Q: What does Stillinger-Weber (force field) give for tetragonal ordered Cd0.2Hg0.8Te (I-4m2, #119) (biaxially strained by +0.75% in the (100) plane)?
A: The E_strain is 0.778 meV per atom and the ⟨σ∥⟩ (tension positive) is 0.492 GPa.

Q: What does PBE give for rhombohedral MgInAlO4 (magnesium indium aluminum oxide) (R3m, #160) (at a pressure of 1.5 GPa)?
A: The volume strain εV is -0.939 %.

Task: estimate the PET-MAD-S 1.6+D3(BJ) (machine-learned potential) result for cubic ZrPtSi (zirconium platinum silicide) (F-43m, #216) (biaxially strained by -0.5% in the (001) plane).
Answer: E_strain 0.631 meV per atom and ⟨σ∥⟩ (tension positive) -1.143 GPa

Task: estimate the HSEsol result for rhombohedral BiFeO3 (bismuth iron oxide) (R3c, #161) (biaxially strained by +2% in the (10-10) plane).
Answer: net spin moment 1.00 μB per atom
Experiment gives BiFeO3 (perovskite) a saturation moment per atom of 0.01 μB (in a saturating field, 5 K, weak ferromagnetism of canted antiferromagnet, epitaxial film, SQUID magnetometry).

Q: What does PBEsol give for CaC2-III (C2/m)?
A: The formation enthalpy is 0.06 eV atom⁻¹.
As measured, CaC2 (I4/mmm) has a formation enthalpy of -62.7 kJ/mol (298 K).

Task: estimate the PBE+D3(BJ) result for trigonal VSnSe4 (vanadium tin selenide) (P3m1, #156) (using the VSnS4 cell parameters).
Answer: net spin moment 0.17 μB per atom

Task: estimate the SevenNet-0 (machine-learned potential) result for orthorhombic PbGeO4 (Cmmm, #65).
Answer: V/N 12.1 Å3/atom

Q: What does PBEsol give for Ta2O5 (I4/mmm) (remark: doubtful: it includes the strain energy of another functional's geometry)?
A: The ΔE relative to Pmmn is 153.4 meV per atom.

Task: estimate the PBEsol+D3(BJ) result for monoclinic ordered Hf0.5Ti0.5Si (P21/m, #11).
Answer: Fermi-level density of states 0.229 states/eV per atom

Q: What does PBEsol give for tetragonal SrZn2Ge2 (strontium zinc germanide) (I4/mmm, #139) (at a pressure of 0.5 GPa)?
A: The theoretical Eg is 0.00 eV.
As measured, SrZn2Ge2 (I4/mmm) at ambient pressure has a band gap of 0 eV (metallic, no gap).

Q: What does revPBE give for CsCl-type CuZr?
A: The net spin moment is 0.00 μB per atom.

Q: What does PBE give for rhombohedral Pb2ZrTiO6 (lead zirconium titanium oxide) (R3m, #160) (biaxially strained by +0.5% in the (0001) plane)?
A: The electron effective mass is 1.56 m_0.

Q: What does PBE give for tetragonal FeTi2CSn (P4/mmm, #123) (remark: not the ground state)?
A: The formation enthalpy is -0.41 eV atom⁻¹.

Q: What does PBEsol give for cubic Rb4ZrSe4 (rubidium zirconium selenide) (P-43m, #215) (biaxially strained by -1% in the (110) plane) (remark: doubtful)?
A: The electron effective mass is 0.44 m_0.

Q: What does B3LYP give for K2PtBr4 (P4/mmm) (+0.8% biaxial strain in the (001) plane)?
A: The theoretical smallest direct gap is 3.171 eV.

Q: What does PBE+U give for GdCo2Ga3 (Cmcm)?
A: The net spin moment is 1.20 μB per atom.